Calculated properties

* SiC in P-6m2, No. 187, +1.2% (0001) biaxial strain: DFT (LDA) theoretical band gap 1.2 eV; vs experimental value: unstrained SiC (6H, P63mc): band gap 3.0 eV (300 K, indirect)
* SiCO₄ in Cmmm, No. 65, at a pressure of 5 GPa: HSE06@PBE theoretical band gap 4.2 eV
* LaNbO₄ in P-4m2, No. 115: DFT (LDA) theoretical band gap 1.3 eV; vs experimental value: LaNbO4 (monoclinic fergusonite, C2/c): band gap 4.35 eV (powder, UV-vis diffuse reflectance)
* RePBr in P-6m2, No. 187: HSEsol theoretical band gap 0.0 eV
* HAlO₂ in Pmn2₁, No. 31: GLLB-SC theoretical band gap 9.2 eV
* Si₅GeN₈ in Cc, No. 9: GFN1-xTB (tight binding) theoretical band gap 4.1 eV
* Ga₂PAs in P3m1, No. 156: revTPSS theoretical band gap 1.0 eV; vs experimental value: GaP0.5As0.5 (alloy, F-43m): band gap 2.05 eV
* NaCl-type InSb: PW91 theoretical band gap 0.0 eV; vs experimental value: InSb (sphalerite, F-43m): band gap 0.18 eV (at Γ)
* WMoTe₄ in P-6m2, No. 187: GW (G₀W₀@LDA) theoretical band gap 1.1 eV
* alpha-WO₃ in P4/nmm, No. 129: HSE03 theoretical band gap 1.4 eV; vs experimental value: WO3 (P21/c): band gap 2.7 eV (n-type)
* Hf2Si2SeS in P4mm, +1% uniaxial strain along [001]: DFT-HSE06 theoretical band gap 0.0 eV
* antifluorite Li2S in Fm-3m: DFT-HSE06 theoretical band gap 4.3 eV
* SnGe₅O₃Se₃, 2D sheet: DFT-PBEsol theoretical band gap 1.5 eV
* YAlO3 in Imma: LDA (VWN) theoretical band gap 4.3 eV
* Ir3Co7 in P3m1, at 2.5 GPa: DFT (LDA) theoretical band gap 0.0 eV
* MoSSe, 2D sheet, in-plane strain: +1%, biaxial: HSE06@PBE theoretical band gap 2.2 eV
* YGaN2 in R-3m: WC theoretical band gap 1.5 eV
* WN in I4/mmm, No. 139: DFT-PBE theoretical band gap 0.0 eV
* ScInGa₂O₆ in P3m1, No. 156, at a pressure of 4 GPa: GW (G₀W₀@PBE) theoretical band gap 3.6 eV
* CdI2-type HfSe₂, +1.5% (0001) biaxial strain: GW (G₀W₀@LDA) theoretical band gap 0.8 eV; vs experimental value: unstrained HfSe2 (CdI2 type, P-3m1): band gap 1.13 eV (indirect, optical absorption)
* TiSnTe₄ in P2/m, No. 10, fixed ZrSnTe₄ cell: rSCAN theoretical band gap 0.0 eV
* Sc₃GaO₆ in R3, No. 146, at a pressure of 10 GPa: r²SCAN+D3(BJ)-ATM theoretical band gap 5.0 eV
* Ag₂PdAl in P3m1, No. 156, at a pressure of 2.5 GPa: DFT-r2SCAN theoretical band gap 0.0 eV
* CaTi₂S₄ in C2/m, No. 12: DFT-PBEsol theoretical band gap 0.0 eV